First-principles data

GaNb in Cmcm, no. 63 | HSEsol | calculated band-gap energy 0.00 eV
TaNbMoAu in F-43m | mBEEF | calculated band-gap energy 0.00 eV
AuNi$_2$Zn$_3$ in P4/mmm, no. 123, in the Ni$_2$AuCu$_3$ lattice | optB86b-vdW+SOC | calculated band-gap energy 0.00 eV
As$_2$AuLi in C2/m, no. 12 | r2SCAN | calculated band-gap energy 0.32 eV
Li2O in Fm-3m, +1% uniaxial strain along [001] | PBEsol | calculated band-gap energy 4.82 eV [experiment: unstrained Li2O (Fm-3m): band gap = 8.0 eV]
Sc$_4$Se$_3$Si in I4/mmm, no. 139, -2% [100] uniaxial strain | HSE06 | calculated band-gap energy 0.00 eV
Bi$_4$O$_4$Se$_3$ in Amm2, no. 38, (010)-plane biaxial strain: -3.6% | DD-RSH-CAM | calculated band-gap energy 0.90 eV
GaKS$_4$Sn in I$\bar{4}$, no. 82, (001)-plane biaxial strain: -0.75% | CAM-B3LYP | calculated band-gap energy 6.27 eV [experiment: unstrained GaKS4Sn (cubic, Pa-3): band gap = 2.1 eV]
RbBeBr3 in Cmc21 | GW (G₀W₀@HSE06) | calculated band-gap energy 7.05 eV
Cd$_5$Y in F$\bar{4}$3m, no. 216 | WC | calculated band-gap energy 0.00 eV
CrSi2 in P6422 | HSE06 | calculated band-gap energy 1.41 eV [experiment: band gap = 0.35 eV (C40, single crystal)]
Ba$_3$MoS$_6$ in C2/m, no. 12 | PBEsol | calculated band-gap energy 0.00 eV
OPb in Pnma, no. 62 | r2SCAN+rVV10 | calculated band-gap energy 2.05 eV [experiment: OPb (litharge (α, tetragonal), P4/nmm): band gap = 1.9 eV]
ordered Ta$_{0.5}$Nb$_{0.5}$AsP in P$\bar{1}$, no. 2 | r2SCAN | calculated band-gap energy 0.00 eV
Ag$_3$Sb in Pmmn, no. 59 | HSE06 | calculated band-gap energy 0.00 eV [experiment: Ag3Sb (phase not stated): band gap = 0 eV (metallic, no gap)]
Nb$_5$Ni in Cmmm, no. 65, at 5 GPa | PBEsol | calculated band-gap energy 0.00 eV